First-principles data

| formula | symmetry | case | method | remark | result | measured |
|---|---|---|---|---|---|---|
| chalcopyrite AgInS2 | I-42d | - | B1WC | - | calculated energy band gap 1.30 eV | band gap = 1.9 eV (chalcopyrite, direct, at unspecified low temperature, electroreflectance) |
| Sc2ZrIn | P4/mmm | - | HSE06 | - | θD from elastic constants 343.5 K | - |
| Pd3PtTi2 | Pmm2, orthorhombic | - | PET-OMAD-S (machine-learned potential) | - | Hill shear modulus 62.77 GPa; polycrystalline Young's modulus (Hill) 169.5 GPa; VRH Poisson's ratio 0.350; polycrystalline longitudinal elastic wave velocity vl 4.880 km/s; speed of sound (shear waves, polycrystal) 2.344 km/s; θD from elastic constants 319.7 K | - |
| Ga2B4As3Sb3 | P3m1 | - | HSE06 | - | formation energy per atom 0.07 eV atom⁻¹ | - |
| Al2Cd3Te6 | R3, rhombohedral | - | mTASK | - | directional harmonic mean hole mass ⟨1/mh*⟩⁻¹ 0.932 mₑ | - |
| Hg3MgSSe2Te | Cm, monoclinic | -1.2% isotropic strain within the (100) plane | PBEsol | without LO-TO splitting | highest optical phonon frequency at Γ 337 cm⁻¹ | - |
| RuSn2 | I4/mcm | -2% biaxial strain in the (110) plane | HSE06 | - | V/N 18.8 Å3/atom | unstrained RuSn2 (I4/mcm): volume = 19.37 Å³/atom (diffraction) |
| GaPt2Sc | P4/mmm, tetragonal | - | HSE12 | - | V/N 16.2 Å3/atom | - |
| Pb3O4 | Pbam | - | SevenNet-0 (machine-learned potential) | - | V/N 18.0 Å3/atom | Pb3O4 (P42/mbc): volume = 18.20 Å³/atom (293 K, diffraction) |
| ordered Mg0.5Cd0.5Pd | Fm-3m, cubic | - | HSE06 | - | DOS within ~0.2 eV of EF 0.340 states/eV per atom; average band velocity magnitude at EF 9.721 10⁵ m/s | - |
| In2Zn2LaBa | P-3m1, trigonal | - | r²SCAN+SOC | - | V/N 28.7 Å3/atom | - |
| ordered Ba0.75Ca0.25Se | Pm-3m, cubic | - | GLLB-SC | - | directional harmonic mean hole mass ⟨1/mh*⟩⁻¹ 0.545 mₑ | - |
| Al2BaGe2 | Fmmm, orthorhombic | - | HSE06 | doubtful: it relaxed to a cell whose proportions differ from the given one's by over 8% | V/N 23.8 Å3/atom | Al2BaGe2 (I4/mmm): volume = 23.56 Å³/atom (diffraction) |
| SnSiC | P-3m1 | -1.5% uniaxial strain along [1-100] | PBEsol | - | lowest optical-branch frequency at the BZ center (negative for an imaginary mode) 69.97 cm⁻¹ | - |
| hafnium germanate | Cmmm, orthorhombic | +1% isotropic strain within the (001) plane | r²SCAN | - | maximum distance from O to its first-shell neighbors 2.113 Å; lattice strain Δd/d0 of the (001) planes -0.616 % | - |
| In3NPSb | P3m1, trigonal | - | LDA | - | formation energy per atom 0.07 eV atom⁻¹ | - |
| Au5Mo | P2/m, monoclinic | - | PBEsol+DMFT | - | largest paramagnetic-state d-shell local moment at long times 2.472 μ_B; largest instantaneous d-electron local moment 2.954 μ_B | - |
| L21 AlCu2Ti | - | +2% isotropic strain within the (110) plane | HISS | without LO-TO splitting | highest optical phonon frequency at Γ 305 cm⁻¹ | - |
| Ag2As | P4/nmm, tetragonal | - | LDA | doubtful: it includes the strain energy of another functional's geometry | formation energy per atom 0.16 eV atom⁻¹ | - |
| barium hexafluorotitanate | Fm-3m, cubic | - | HSEsol | - | V/N 21.7 Å3/atom | - |
| AgBa2AsO6 | I4/m, tetragonal | - | N12 | - | average electron effective mass 1.69 mₑ | - |
| W3MoRu2 | Cmmm | on the lattice of Nb3MoRu2 | BEEF-vdW | - | DOS within ~0.2 eV of EF 1.012 states/eV per atom | - |
| Ti3MgC | Pm-3m | - | LAK | - | V/N 15.7 Å3/atom | - |
| BeO | P63/m | - | LDA | - | total energy with respect to the P42/mnm structure 65.85 meV atom⁻¹ | - |